When Ga5AlN4P2 (Cm) is calculated with LAK, the calculated band gap is 0.56 eV. We ran HSE06 on ordered Sn₀.₃Ge₀.₄Si₀.₃ (No. 8) and found that its calculated band gap is 0.00 eV. We ran SCAN on SiGe (P-3m1) and found that its calculated band gap is 0.22 eV. Measurements on Si0.5Ge0.5 (alloy, amorphous) find an optical gap of 1.43 eV (film, hydrogenated a-Si,Ge:H, about 50 at.% Ge, magnetron sputtered, Tauc plot). We ran GGA-PBEsol on PbSrZr2O6 (P4/mmm) and found that its calculated band gap is 3.08 eV. When LaYO₃ (No. 156) (+3% uniaxial strain along [11-20], other dimensions held) is calculated with r²SCAN, the calculated band gap is 4.45 eV. When Cs2SnCl6 (Fm-3m) (at 1 GPa) is calculated with HSE06, the calculated band gap is 3.87 eV. Experiment gives Cs2SnCl6 (Fm-3m) at ambient pressure an optical gap of 4.89 eV (powder, diffuse reflectance). When ordered Ga₀.₅Al₀.₅N (No. 166) is calculated with GW (G0W0@PBE), the calculated band gap is 3.66 eV. When In₄Te₂SeS (No. 156) is calculated with optB86b-vdW (remark: doubtful: the gap is so narrow that the bands may be crossed or inverted), the calculated band gap is 0.11 eV. We ran GGA-PBEsol on θ-CuGa₂ (+4.5% biaxial strain in the (001) plane, other dimensions held) and found that its calculated band gap is 0.00 eV. When B2 MgAg (No. 221) is calculated with GGA-PBEsol, the calculated band gap is 0.00 eV. As measured, it has a band gap of 0 eV (metallic, no gap). We ran PBE0 on SnF₄ (No. 139) and found that its calculated band gap is 6.15 eV. When K₂NaBiF₆ (No. 123) is calculated with HSE06@PBE, the calculated band gap is 4.50 eV. We ran HSE06@PBE on InGaAlN₃ (No. 36) (at 10 GPa) and found that its calculated band gap is 2.88 eV. When CrMoN₂ (No. 194) (+1.2% biaxial strain in the (0001) plane) is calculated with GGA-PBEsol, the calculated band gap is 0.00 eV. We ran GGA-PBE on PbMgSSe (No. 123) and found that its calculated band gap is 0.00 eV. When GeC₂O₆ (No. 21) is calculated with TPSS, the calculated band gap is 4.56 eV. We ran TPSS on ordered Zr₀.₅Ti₀.₅O₂ (No. 4) and found that its calculated band gap is 2.79 eV. Experiment gives Zr0.5Ti0.5O2 (alloy, Pbcn) a band gap of 3.65 eV (diffuse reflectance at room temperature). When Sn2HfSiO8 (C2) is calculated with HSE06@PBE, the calculated band gap is 4.89 eV. We ran RPBE on Cu2CdSiSe4 (I-4) (+1.2% biaxial strain in the (001) plane) and found that its calculated band gap is 0.77 eV. We ran r²SCAN+rVV10 on hexagonal NbSi₂ and found that its calculated band gap is 0.00 eV. When it is measured, the band gap is 0 eV (a metal, no gap). We ran GGA-PBEsol on Zn₂InAl₃O₈ (No. 8) and found that its calculated band gap is 1.44 eV. We ran LAK on HfGeSi₂O₈ (No. 119) (-2% biaxial strain in the (001) plane) and found that its calculated band gap is 2.74 eV. When 2H-AgCoO₂ (+1.5% biaxial strain in the (0001) plane) is calculated with HSE06 (remark: doubtful: the step to a band edge, which was taken from another method's bands, may not hold here), the calculated band gap is 2.62 eV. When TiTaS₄ (No. 164) is calculated with LDA, the calculated band gap is 0.00 eV. When In₂GaAlAs₂P₂ (No. 25) (+4.5% shear strain between [100] and [010]) is calculated with LDA, the calculated band gap is 0.64 eV. We ran r²SCAN+D3(BJ) on Sn₂GeSe₆ (No. 162) (-1.2% biaxial strain in the (0001) plane) and found that its calculated band gap is 0.57 eV. When AlB₃Sb₄ (No. 25) is calculated with PBE+D3(BJ) (remark: doubtful: it relaxed to a cell whose proportions differ from the given one's by over 8%), the calculated band gap is 0.00 eV. We ran LDA on RuCoAl₂ (No. 225) and found that its calculated band gap is 0.00 eV. When LiTl₂Bi₃Se₆ (No. 12) (+0.75% biaxial strain in the (010) plane) is calculated with HSE06@PBE, the calculated band gap is 0.80 eV. We ran LDA on Ba₂TiRuO₆ (No. 123) and found that its calculated band gap is 0.00 eV. When CsPbI₃ (No. 221) (at 2 GPa) is calculated with GGA-PBEsol, the calculated band gap is 0.65 eV. When RuRh (C2) (at 16 GPa) is calculated with GGA-PBE, the calculated band gap is 0.00 eV.